Simulation summary

| formula | symmetry | case | functional | V/N [Å³ per atom] | expt. |
|---|---|---|---|---|---|
| ZrSrGe2O7 | C2, No. 5 | - | r²SCAN | 13.9 | - |
| Zn2CaAs2 | P-3m1, No. 164 | (0001)-plane biaxial strain: -2% | GGA-PBEsol | 19.8 | unstrained Zn2CaAs2 (P-3m1): volume = 21.03 Å³/atom (diffraction) |
| AgPd2Sr2 | C2/m, No. 12 | - | GGA-PBEsol | 23.6 | - |
| L12 PtFe3 | - | (111)-plane biaxial strain: -1.5% | MEAM (force field) | 12.4 | unstrained PtFe3 (Pm-3m): volume = 14.49 Å³/atom (diffraction) |